Calculated properties

Co2NbAs3 [C2/m] | r2SCAN+rVV10 | magnetic moment: 0.00 μ_B/atom
Mn2NaO4 [Pnma] | r2SCAN+U | magnetic moment: 1.00 μ_B/atom
ScAsF8 [C2/c] | r2SCAN+rVV10 | magnetic moment: 0.00 μ_B/atom
FeCoNiCuSr2N4 [P2] | r2SCAN | magnetic moment: 0.00 μ_B/atom
AuV [P4/mmm] | r2SCAN | magnetic moment: 0.00 μ_B/atom
AgPt2S3 [C2/m] | r2SCAN | magnetic moment: 0.00 μ_B/atom
GaSe [Iba2] | vdW-DF-cx | magnetic moment: 0.00 μ_B/atom
Ga4Cu4MgSc3Li3 [R3m] | PBEsol | magnetic moment: 0.00 μ_B/atom
MgBa3Te4 [P-42_1c] | r2SCAN | magnetic moment: 0.00 μ_B/atom
double perovskite ScBa2SbO6 | r2SCAN | magnetic moment: 0.00 μ_B/atom
GeN [R-3] | r2SCAN | magnetic moment: 0.00 μ_B/atom
CrAlO4F [Cmc2_1] | r2SCAN+rVV10 | magnetic moment: 0.00 μ_B/atom
Al3CdSb5 [P3m1] | r2SCAN+rVV10 | magnetic moment: 0.00 μ_B/atom
MoLaN3 [C2/c] | r2SCAN | magnetic moment: 0.00 μ_B/atom
VSc2Te5 [C2/m] | r2SCAN+rVV10 | magnetic moment: 0.00 μ_B/atom
GdTiO3 [Cmcm] | r2SCAN+U | magnetic moment: 0.00 μ_B/atom; vs measured: GdTiO3 (Pnma): saturation moment per atom = 1.216 μB (single crystal, 5 K, vibrating-sample magnetometry at 9 T)